Simulation summary

hexagonal ScYO3 (P63/mmc), +2.4% biaxial strain parallel to (10-10) / PBE / mean atomic volume 14.0 A^3/atom
orthorhombic Ti2NbZrSi4 (Pmm2) / LDA / mean density of states in a window of roughly ±0.2 eV centred on EF 0.555 states/eV per atom
trigonal Al2GaN3 (P3m1) / LDA / mean atomic volume 10.5 A^3/atom
Y2TaAsO8 (Cm) / MACE-MPA-0 (machine-learned potential) / ΔEf -2.83 eV atom⁻¹
hexagonal Sn3NbS8 (P-6m2), using the NbSn3Se8 cell parameters / LDA (remark: doubtful) / mean density of states in a window of roughly ±0.4 eV centred on EF 0.390 states/eV per atom
D019 Fe3Sn (P63/mmc), no spin / revPBE / calculated band-gap energy 0.00 eV
monoclinic GaAl2In2As5 (C2) / PBEsol / lattice constant a 13.00 Å / unit-cell edge length b 5.836 Å / c-axis lattice parameter 9.197 Å / crystal density 4.878 g/cc / nearest-neighbor distance averaged over all atoms 2.491 Å / angle β between the conventional lattice vectors a and c 134.8 degrees
tetragonal AlCo2Nb (P4/mmm) / AM05 (remark: without LO-TO splitting) / maximum zone-center phonon frequency (no LO-TO splitting) 355 cm^-1
hexagonal ordered Cd0.5Zn0.5O (P63mc) / MACE-MPA-0+D3(BJ) (machine-learned potential) / mean atomic volume 14.2 A^3/atom
beta-Si3N4 (P63/m), -2.4% biaxial strain parallel to (10-10) / PBE+D3(BJ) / mean atomic volume 10.1 A^3/atom; vs measured: unstrained Si3N4 (P63/m): volume = 10.42 Å³/atom (diffraction)
trigonal Fe2NaO3 (P-3m1), +0.75% [1-100] uniaxial strain / PBE (remark: not the ground state; doubtful) / mean density of states in a window of roughly ±0.2 eV centred on EF 0.349 states/eV per atom / spin polarization near the Fermi level -97.52 %
SnS, two-dimensional crystal, using the PbS cell parameters / PBE / VBM depth below vacuum 4.72 eV
Cd2SeTe (P3m1) / PBE / G_Hill 13.54 GPa / VRH Young's modulus 36.43 GPa / elastic stiffness c11 58.39 GPa / elastic stiffness c12 32.14 GPa / elastic stiffness c13 26.30 GPa
D022 Al3Ti (I4/mmm) / PBEsol / mean atomic volume 15.6 A^3/atom
cubic PtBaP (P213) / PET-OMAD-S (machine-learned potential) / mean atomic volume 23.0 A^3/atom
SrY2CoO5 (Immm), +2.4% biaxial strain in the (001) plane, other dimensions held / PBEsol (remark: doubtful: the k-mesh, or the interpolation on it, may be too coarse) / maximum site-projected spin moment 1.787 Bohr magnetons